Computed values

scandium niobate (ScNbO4) [P-4m2, tetragonal] by DFT-LDA -> theoretical lowest direct bandgap 2.044 eV [experiment: ScNbO4 (monoclinic wolframite-type, P2/c): band gap 4.8 eV (powder, UV-vis diffuse reflectance)]